orthorhombic ordered ScNb$_3$As$_{0.5}$P$_{1.5}$ (Amm2) by DFT (PBEsol) → volume per atom 16.4 Å3/atom
tetragonal Pt$_3$Sb$_4$Sr$_2$Zr (P$\bar{4}$m2), (001)-plane biaxial strain: -1.2% by DFT (PBEsol) → volume per atom 23.6 Å3/atom
orthorhombic Se$_5$Ta$_2$ (Pmmn) by HSE06+D3(BJ) → volume per atom 30.2 Å3/atom
Cd2Hg2Te3S (P1), -1% uniaxial strain along [001] by mBEEF → volume per atom 32.6 Å3/atom
rhombohedral Co$_3$NiPt (R3m), -0.75% uniaxial deformation along [010] by hybrid DFT (HSE06) → volume per atom 12.8 Å3/atom
4H hexagonal Ag, +1% uniaxial deformation along [11$\bar{2}$0] by OFR2 → volume per atom 16.8 Å3/atom; vs expt.: unstrained Ag (P63/mmc): volume 18.04 Å³/atom (diffraction)
orthorhombic Fe$_2$NbP$_2$Zr (Pmn2$_1$) by hybrid DFT (HSE06) → volume per atom 12.9 Å3/atom
YNi2P2 (P4/nmm) by DFT (r2SCAN) → volume per atom 14.2 Å3/atom
hexagonal GeNi$_2$ (P$\bar{6}$2m) by PET-OMat-S (machine-learned potential) → volume per atom 12.0 Å3/atom
rhombohedral CsS$_2$Tm (R$\bar{3}$m), (0001)-plane biaxial strain: -1% by SevenNet-l3i5 (machine-learned potential) → volume per atom 28.2 Å3/atom
monoclinic Au$_2$InSb (P2$_1$/m), 60% unlike-species pairs, P21/m ordering by MACE-MPA-0 (machine-learned potential) (remark: doubtful: it relaxed to a cell whose proportions differ from the given one's by over 8%) → volume per atom 22.7 Å3/atom
PtInSi (P4/nmm), +0.75% uniaxial strain along [110] by MACE-MPA-0 (machine-learned potential) → volume per atom 19.2 Å3/atom
cubic Ag$_7$Ge (Fm$\bar{3}$m) by DFT (PBEsol) → volume per atom 16.7 Å3/atom
ZrMnO4 (P21/c) by MACE-MPA-0 (machine-learned potential) → volume per atom 11.6 Å3/atom
cubic HfO$_6$Pb$_2$Sr (F$\bar{4}$3m) by AM05 → volume per atom 14.5 Å3/atom
monoclinic AsCuLaPSn (Cm) by DFT (PBEsol) → volume per atom 22.7 Å3/atom
orthorhombic ordered Cd$_{0.4}$Hg$_{0.6}$S$_{0.4}$Te$_{0.6}$ (Imm2) by PET-OMat-S (machine-learned potential) → volume per atom 26.3 Å3/atom
tetragonal Ge$_2$MnNiSr (I$\bar{4}$m2) by DFT (PBEsol) → volume per atom 17.9 Å3/atom
orthorhombic Na$_2$NiO$_2$ (Immm) by DFT (r2SCAN) → volume per atom 12.1 Å3/atom; vs expt.: Na2NiO2 (Cmc21): volume 11.84 Å³/atom (diffraction)
AgSnGe2Te4 (P2/m), -0.75% uniaxial strain along [010] by PET-OMat-S (machine-learned potential) → volume per atom 27.7 Å3/atom
Co4Cu5Ni (P2/m), +0.8% uniaxial strain along [100] by DFT (PBEsol) → volume per atom 10.9 Å3/atom
monoclinic ordered Ga$_{0.125}$Al$_{0.875}$P$_{0.25}$As$_{0.75}$ (Pm) by DFT (r2SCAN) → volume per atom 22.2 Å3/atom
rhombohedral ordered Mg$_{0.4}$Hg$_{0.4}$Zn$_{0.2}$Se (R3m) by hybrid DFT (HSE06) → volume per atom 26.9 Å3/atom
Na2SiMoN4 (I-4) by DFT (PBEsol) → volume per atom 13.5 Å3/atom